Computed values

| Formula | Space group | System | Theory | Calculated smallest direct gap [eV] | expt. |
|---|---|---|---|---|---|
| ScInSe2 | P63/mmc | -2% biaxial strain in the (0001) plane | evGW@r²SCAN | 2.539 | - |
| BaSBr | Immm | - | DFT-r2SCAN | 2.793 | - |
| silicon phosphide | R3m | - | HSE06+D3(BJ) | 2.702 | SiP (Cmc21): band gap 1.71 eV |
| hexagonal La2O3 | P-3m1 | +3.6% shear strain between [1-100] and [0001] | SCAN | 4.346 | La2O3 (C-form, Ia-3): optical gap 5.6 eV (film, onset of strong absorption, UV absorption edge) |
| Cs2 I5 Li3 | C2/m | external pressure of 2 GPa | N12-SX | 5.059 | - |
| SrMg5As4 | P-3m1 | - | r²SCAN0 | 2.927 | - |
| Al2B3N5 | R3m | -0.75% biaxial strain in the (0001) plane | DD-RSH-CAM | 6.031 | - |
| Mo1 O6 W1 | R3m | external pressure of 2 GPa | DFT-HSE06 | 3.424 | - |